Simulation summary

With r2SCAN, we obtain for LiMgSc8Cu2Zn4 in P2/m a volume of 19 Å³ per atom.

Calculations on Sn5SSe3Te in #160 (at 3 GPa) with PBEsol yield a ΔV/V of -4.832 %.

Calculations on HgInGa4Se8 in #111 (-1% biaxial strain in the (001) plane) with PBEsol (remark: doubtful: the average over energy may be far from the value at the Fermi level itself, and can even change the other way) yield a N(E) within ~0.4 eV of EF of 0.278 states/eV per atom.

Calculations on Ga4Se3S in P63mc (-2.4% uniaxial strain along [1-100]) with r2SCAN yield a calculated energy band gap of 1.5 eV.

With AK13, we obtain for Ca3GeO5 in #215 an average electron effective mass of 0.76 m_0.

Calculations on TiIrO3 in R3c with r2SCAN yield a N(E) within ~0.2 eV of EF of 0.513 states/eV per atom, a DOS spin polarization near EF of 99.37 % and a maximum local spin moment of 0.635 μB.

In experiments on AuSn (P63/mmc), a = 4.32, c = 5.53 Å (NiAs type) and the density is 11.833 g/cm³ (287.8 K, specific gravity of alloy at this composition). Calculations on yuanjiangite (AuSn) with r2SCAN yield a lattice parameter along the a axis of 4.357 Å, a unit cell dimension c of 5.595 Å, a crystal density of 11.39 g/cm3 and a mean NN distance of 2.838 Å.

With LDA, we obtain for NiPSiO in Pmc21 a N(E) within ~0.2 eV of EF of 0.358 states/eV per atom.

Calculations on GaGe in F-43m (on the lattice of SnGe) with vdW-DF2 yield a N(E) within ~0.2 eV of EF of 0.901 states/eV per atom, a mean Fermi speed of 5.059 10⁵ m/s, a modulus of rigidity (Hill average) of 7.95 GPa, an elastic stiffness coefficient c44 of 12.24 GPa, a shear sound speed (polycrystalline) of 1.510 km/s and a Debye temperature from elastic constants of 154.4 K.

Calculations on In4NAsBi2 in P3m1 (on the lattice of In4NAsSb2) with PBEsol yield a N(E) within ~0.2 eV of EF of 0.340 states/eV per atom.

With Stillinger-Weber (force field), we obtain for zinc-blende HgSe (+3.6% shear strain between [110] and [001]) a strain energy of 2.589 meV atom⁻¹ and a shearing stress of 0.818 GPa.

Calculations on Sc3FeGa3Ge2 in P-62m (+2% biaxial strain in the (10-10) plane) with r2SCAN yield a volume of 17 Å³ per atom.

Calculations on BaAl2HfO6 in #148 with PBEsol yield a calculated smallest valence-to-conduction band gap at the same k-point of 4.208 eV.

Calculations on Mg2TaN3 in Cmce with PBEsol yield an average electron effective mass of 0.37 m_0.

With PET-OMAD-S (machine-learned potential), we obtain for Ba4Ge in I4/m an elastic stiffness coefficient c44 of 8.18 GPa and a polycrystalline Poisson's ratio ν (Hill average) of 0.232.

Measurements on ZnAl2O4 (Fd-3m) find a volume of 9.44 Å³/atom (diffraction). With r2SCAN, we obtain for ZnAl2O4 in Cmcm a volume of 9 Å³ per atom.

With CHGNet 0.3.0 (machine-learned potential), we obtain for NiGaSn2O6 in R3 an elastic stiffness coefficient c44 of 39.49 GPa, a polycrystalline Poisson's ratio ν (Hill average) of 0.351, a polycrystalline P-wave velocity of 4.970 km/s, a shear sound speed (polycrystalline) of 2.383 km/s and a Debye temperature from elastic constants of 351.4 K.

Calculations on Pd2Cu5 in #15 with SevenNet-l3i5 (machine-learned potential) yield a formation energy of -0.1 eV per atom.

Calculations on Cd6S3SeTe2 in #8 with PBEsol yield a formation energy of -0.5 eV per atom.

Calculations on Co5Ru4 in #139 with r2SCAN yield a volume of 12 Å³ per atom.

Calculations on Sn2Cd2Se3Te in C2/m (at 1 GPa) with SOGGA yield a volume of 25 Å³ per atom.

Calculations on Hf4AuGeC2 in #187 (+1.5% biaxial strain in the (0001) plane) with rev-vdW-DF2 yield a N(E) within ~0.2 eV of EF of 0.455 states/eV per atom.

Calculations on Cd2SnS3 in #164 with r²SCANh yield a volume of 22 Å³ per atom.

In experiments on unstrained GeBi6Te10 (R-3m), a = 4.357, c = 101.918 Å (300 K, powder XRD). In experiments on unstrained GeBi6Te10 (trigonal, R-3m), the density is 7.769 g/cm³ (calculated from lattice parameters). With r²SCAN+D3(BJ), we obtain for GeBi6Te10 in #166 (-3.6% biaxial strain in the (0001) plane) a lattice parameter along the a axis of 4.209 Å, a unit cell dimension c of 108.8 Å, a crystal density of 7.766 g/cm3, a mean NN distance of 3.034 Å, a shortest Bi–neighbor distance in the first coordination shell of 3.022 Å and a maximum first-shell Bi–neighbour separation r_max of 3.242 Å.

With PET-MAD-S 1.6+D3(BJ) (machine-learned potential), we obtain for SnHg2ZnTe4 in #115 (remark: without LO-TO splitting) a highest optical phonon frequency at Γ of 174 cm⁻¹.

With HSE06, we obtain for ordered Mg0.5Cd0.5Se in #122 a formation energy of -1.1 eV per atom.

With rVV10, we obtain for C16H22O8 in #2 a modulus of rigidity (Hill average) of 6.11 GPa, a Hill-averaged Young's modulus of 15.90 GPa and a polycrystalline Poisson's ratio ν (Hill average) of 0.300.

With LDA, we obtain for Ca4HgTe4S in #71 (remark: doubtful: it includes the strain energy of another functional's geometry) a formation energy of -1.5 eV per atom.

Calculations on InBiS in C2/m with MS1 yield a reciprocal of the direction-averaged inverse hole effective mass of 0.187 m_0.

Measurements on AgGaSe2 (chalcopyrite, I-42d) find a Debye temperature of 156 K. With r2SCAN, we obtain for AgGaSe2 in #84 an elastic stiffness coefficient c33 of 47.31 GPa, an elastic stiffness coefficient c44 of 1.41 GPa, a polycrystalline Poisson's ratio ν (Hill average) of 0.301, a polycrystalline P-wave velocity of 1.786 km/s, a shear sound speed (polycrystalline) of 0.952 km/s and a Debye temperature from elastic constants of 100.7 K.

Calculations on K2NiF4-type Ca2GeO4 (+0.75% biaxial strain in the (001) plane) with r2SCAN yield a calculated smallest valence-to-conduction band gap at the same k-point of 4.360 eV.

Calculations on GdAgOSe in P4/nmm (on the lattice of LaAgOSe) with DSH yield a maximum local spin moment of 6.936 μB.